| formula | symmetry | case | method | remark | result | experimental value |
|---|---|---|---|---|---|---|
| In$_{2}$SnGeAs$_{2}$ | P1 | - | PBEsol | - | theoretical band-gap energy 0.00 eV | - |
| palladium diselenide (PdSe$_{2}$) | Pnnm | - | r²SCAN | - | atomic volume 20.8 Å3/atom | PdSe2 (Pbca): volume 21.20 Å³/atom (diffraction) |
| NaBaAgSnSe$_{4}$ | I-4 | - | r2SCAN+rVV10 | - | m$_{e}$* 0.25 m₀ | - |
| Sc$_{3}$Ge | Pm-3m | - | LDA | - | N(E) within ~0.2 eV of E$_{F}$ 1.564 states/eV per atom; Fermi-surface average of v$_{F}$ 2.152 10⁵ m/s | - |
| Ni2Ge | Pmmn | - | TM | doubtful: it includes the strain energy of another functional's geometry | E$_{form}$ -0.36 eV/atom | Ni2Ge (Pnma): formation enthalpy -110.1 kJ/mol |
| 2H-tantalum disulfide | P6$_{3}$/mmc | +1.5% [11-20] uniaxial strain | rVV10 | without LO-TO splitting | top zone-centre optical mode 383 cm⁻¹ | unstrained TaS2 (2H, P63/mmc): highest zone-centre phonon 400 cm⁻¹ (Raman spectroscopy) |
| Mg$_{2}$LaNbO$_{6}$ | I4/m | - | PBEsol | without LO-TO splitting | top zone-centre optical mode 862 cm⁻¹ | - |
| Ni$_{2}$In$_{2}$Sb | P-3m1 | - | LDA | doubtful: it includes the strain energy of another functional's geometry | E$_{form}$ -0.12 eV/atom | - |
| Zn$_{2}$Cd$_{3}$SeS$_{4}$ | Cm | - | optPBE-vdW | - | theoretical direct band gap 1.064 eV | - |
| MgZrRhAl | F-43m | - | PET-OMat-S (machine-learned potential) | without LO-TO splitting | top zone-centre optical mode 320 cm⁻¹ | - |
| Pd2Zn3 | R-3m | - | PET-MAD-S 1.6 (machine-learned potential) | - | elastic constant C$_{44}$ 29.57 GPa; isotropic Poisson ratio (VRH) 0.403; longitudinal wave speed c$_{L}$ in a polycrystal 3.955 km s⁻¹; aggregate shear-wave velocity V$_{S}$ 1.593 km s⁻¹; Θ$_{D}$ (elastic) 222.5 K | - |
| MgZnSeS | P1 | -1.2% biaxial strain parallel to (001) | PBEsol | - | strain energy E$_{s}$ 1.727 meV per atom; ⟨σ$_{∥}$⟩ (tension positive) -1.038 GPa | - |